Calculated properties

compound	symmetry	case	theory	result	measured
BaMg2Si2O7	C2/c	-2% uniaxial strain along [100]	DFT-HSE06	theoretical minimum direct band gap 6.629 eV; directional harmonic mean hole mass ⟨1/mh*⟩⁻¹ 5.104 mₑ	-
K₂TlPO₄	Imm2	-	RS-DDH	theoretical minimum direct band gap 6.288 eV; 50th-percentile optical transition energy 12.39 eV	-
Cu2CdO4	I41/a	-	DFT-PBEsol	theoretical minimum direct band gap 0.358 eV	-
C₁₀H₁₆N₂Se₂	P1̄	at 1 GPa	rVV10	theoretical minimum direct band gap 2.525 eV	-
SnBrI	Pnma	+1.5% equibiaxial strain in (001)	evGW0@PBEsol	theoretical minimum direct band gap 3.442 eV	-
X2-Y2SiO5	C2/c	-	r2SCAN+rVV10	theoretical minimum direct band gap 5.344 eV	optical gap 6.69 eV (8 K)
Ag2InF5	Cmcm	+1% biaxial strain in the (010) plane	N12	theoretical minimum direct band gap 1.673 eV	-
C₆Br₆	P2₁/c	-	HSE06+D3(BJ)	theoretical minimum direct band gap 3.731 eV	-
CH8N4O4S	P-1	at 1 GPa	HSE06+D3(BJ)	theoretical minimum direct band gap 7.075 eV	-
Rb₂PbTe₂	Ibam	+1.5% equibiaxial strain in (001)	DFT (LDA)	theoretical minimum direct band gap 1.453 eV	-
BeCd₃Te₄	I4̄2m	+2.25% shear deformation between [100] and [001]	DFT-HSE06	theoretical minimum direct band gap 1.961 eV; energy difference ΔE with respect to the unstrained lattice 1.280 meV/atom; shear stress σs 0.573 GPa	-
Li₁₂As₂BiP	Imm2	-	DFT-r2SCAN	theoretical minimum direct band gap 1.647 eV	-